Calculated properties

Calculations on PbSnO2 in P4/nmm with rev-vdW-DF2 yield a C13 of 14.51 GPa, a C33 of 23.88 GPa, a C44 of 20.40 GPa and a Poisson's ratio (Hill) of 0.265. Calculations on ordered Sn0.5Si0.5C in P3m1 with LDA yield a C13 of 56.19 GPa, a C33 of 448.2 GPa and a C44 of 111.6 GPa. With rev-vdW-DF2, we obtain for germanium diselenide (GeSe2) in P-3m1 a C13 of 20.95 GPa, a C33 of 26.46 GPa, a C44 of 9.23 GPa and a Poisson's ratio (Hill) of 0.297. With PBEsol, we obtain for ordered MgSn0.5Si0.5O3 in R3 a C13 of 74.29 GPa, a C33 of 257.4 GPa, a C44 of 80.10 GPa, a Poisson's ratio (Hill) of 0.258, a longitudinal wave velocity of the polycrystalline aggregate of 7.785 km s⁻¹ and a transverse sound velocity vt of the polycrystalline aggregate of 4.444 km s⁻¹. Calculations on ordered InGa0.5Al0.5O3 in P-6m2 with PBEsol yield a C13 of 131.3 GPa, a C33 of 289.5 GPa, a C44 of 98.76 GPa, a Poisson's ratio (Hill) of 0.310, a longitudinal wave velocity of the polycrystalline aggregate of 6.883 km s⁻¹ and a transverse sound velocity vt of the polycrystalline aggregate of 3.610 km s⁻¹. Calculations on CaLaAlO4 in I4mm with PBEsol yield a C13 of 125.5 GPa, a C33 of 258.3 GPa, a C44 of 97.78 GPa, a Poisson's ratio (Hill) of 0.269, a longitudinal wave velocity of the polycrystalline aggregate of 7.349 km s⁻¹ and a transverse sound velocity vt of the polycrystalline aggregate of 4.130 km s⁻¹. With PBEsol, we obtain for tetragonal perovskite SnTiO3 a C13 of 61.11 GPa, a C33 of 56.50 GPa, a C44 of 28.25 GPa, a Poisson's ratio (Hill) of 0.286, a longitudinal wave velocity of the polycrystalline aggregate of 4.821 km s⁻¹ and a transverse sound velocity vt of the polycrystalline aggregate of 2.640 km s⁻¹. With PBEsol, we obtain for IrCuAl2 in P4/mmm a C13 of 161.1 GPa, a C33 of 265.5 GPa, a C44 of 120.0 GPa, a Poisson's ratio (Hill) of 0.378, a longitudinal wave velocity of the polycrystalline aggregate of 5.115 km s⁻¹ and a transverse sound velocity vt of the polycrystalline aggregate of 2.267 km s⁻¹. With PBEsol, we obtain for ScInAl2Se6 in R3 a C13 of 49.54 GPa, a C33 of 116.1 GPa, a C44 of 30.09 GPa, a Poisson's ratio (Hill) of 0.317, a longitudinal wave velocity of the polycrystalline aggregate of 4.718 km s⁻¹ and a transverse sound velocity vt of the polycrystalline aggregate of 2.440 km s⁻¹. With PBE, we obtain for Al2PAs in R3m a C13 of 37.32 GPa, a C33 of 149.4 GPa, a C44 of 38.27 GPa, a Poisson's ratio (Hill) of 0.257, an empirical-model Hv of 6.540 GPa and a longitudinal wave velocity of the polycrystalline aggregate of 6.648 km s⁻¹. With PBEsol, we obtain for wurtzite GaAs in P63mc a C13 of 29.22 GPa, a C33 of 150.5 GPa, a C44 of 33.86 GPa, a Poisson's ratio (Hill) of 0.247, an empirical-model Hv of 6.244 GPa and a longitudinal wave velocity of the polycrystalline aggregate of 4.879 km s⁻¹. In experiments on GaAs (F-43m), the Poisson's ratio is 0.24, the Knoop hardness is 7.35 GPa (Knoop microindentation) and the longitudinal speed of sound is 5.09 km/s (298 K). Calculations on ordered In0.75Sc0.25N in P3m1 with r2SCAN yield a C13 of 99.55 GPa, a C33 of 199.6 GPa, a C44 of 51.47 GPa, a Poisson's ratio (Hill) of 0.331, a longitudinal wave velocity of the polycrystalline aggregate of 5.950 km s⁻¹ and a transverse sound velocity vt of the polycrystalline aggregate of 2.989 km s⁻¹. With LDA, we obtain for ordered Mg0.5Zn0.5Se in P3m1 a C13 of 40.89 GPa, a C33 of 100.5 GPa and a C44 of 14.63 GPa. With LDA, we obtain for tetragonal zirconium dihydride a C13 of 121.7 GPa, a C33 of 159.4 GPa, a C44 of 36.80 GPa, a Poisson's ratio (Hill) of 0.392, a longitudinal wave velocity of the polycrystalline aggregate of 5.736 km s⁻¹ and a transverse sound velocity vt of the polycrystalline aggregate of 2.422 km s⁻¹. Calculations on titanium (Ti) in P6/mmm with PW91 yield a C13 of 56.26 GPa, a C33 of 256.9 GPa, a C44 of 53.88 GPa, a Poisson's ratio (Hill) of 0.276, a longitudinal wave velocity of the polycrystalline aggregate of 6.598 km s⁻¹ and a transverse sound velocity vt of the polycrystalline aggregate of 3.672 km s⁻¹. Experiment gives it a C13 of 60.8 GPa (300 K, measured polycrystal stiffness), a C33 of 228.4 GPa (300 K, measured polycrystal stiffness) and a C44 of 70.5 GPa (300 K, measured polycrystal stiffness). Experiment gives Ti (P63/mmc) a Poisson's ratio of 0.35 (298 K), a longitudinal speed of sound of 6130 m/s, or 6.13 km/s (293 K) and a transverse speed of sound of 3.125 km/s (polycrystal, 295 K). With PBEsol, we obtain for ordered Cd0.25Hg0.25Zn0.5S in P3m1 a C13 of 47.39 GPa, a C33 of 127.7 GPa, a C44 of 19.70 GPa, a Poisson's ratio (Hill) of 0.348, a longitudinal wave velocity of the polycrystalline aggregate of 4.263 km s⁻¹ and a transverse sound velocity vt of the polycrystalline aggregate of 2.057 km s⁻¹. Calculations on NbMoN2 in P-3m1 with PBEsol yield a C13 of 206.0 GPa, a C33 of 818.0 GPa and a C44 of 284.4 GPa. With WC, we obtain for RuNiAl2 in P4/mmm a C13 of 132.6 GPa, a C33 of 340.1 GPa and a C44 of 122.4 GPa. With optB88-vdW, we obtain for Ga2AlPAs2 in I-4m2 a C13 of 46.11 GPa, a C33 of 106.2 GPa, a C44 of 55.07 GPa, a Poisson's ratio (Hill) of 0.231, an empirical-model Hv of 6.559 GPa and a longitudinal wave velocity of the polycrystalline aggregate of 5.436 km s⁻¹. Calculations on InAl2As3 in P3m1 with r2SCAN yield a C13 of 35.90 GPa, a C33 of 139.7 GPa, a C44 of 33.73 GPa, a Poisson's ratio (Hill) of 0.265, an empirical-model Hv of 5.822 GPa and a longitudinal wave velocity of the polycrystalline aggregate of 5.225 km s⁻¹. Calculations on TiSiO4 in I-4 with PBE yield a C13 of 93.46 GPa, a C33 of 128.2 GPa, a C44 of 33.74 GPa, a Poisson's ratio (Hill) of 0.386, a longitudinal wave velocity of the polycrystalline aggregate of 8.659 km s⁻¹ and a transverse sound velocity vt of the polycrystalline aggregate of 3.727 km s⁻¹. Calculations on La2PbHfO6 in R-3 with PBE+U yield a C13 of 38.54 GPa, a C33 of 119.4 GPa, a C44 of 37.79 GPa, a Poisson's ratio (Hill) of 0.288, a longitudinal wave velocity of the polycrystalline aggregate of 4.415 km s⁻¹ and a transverse sound velocity vt of the polycrystalline aggregate of 2.407 km s⁻¹. With PBE, we obtain for ordered Si0.5Ge0.5 in P3m1 a C13 of 26.37 GPa, a C33 of 174.8 GPa and a C44 of 42.73 GPa. With LDA, we obtain for SrPbSe2 in R-3m a C13 of 42.53 GPa, a C33 of 80.67 GPa, a C44 of 46.48 GPa, a Poisson's ratio (Hill) of 0.267, a longitudinal wave velocity of the polycrystalline aggregate of 3.782 km s⁻¹ and a transverse sound velocity vt of the polycrystalline aggregate of 2.132 km s⁻¹.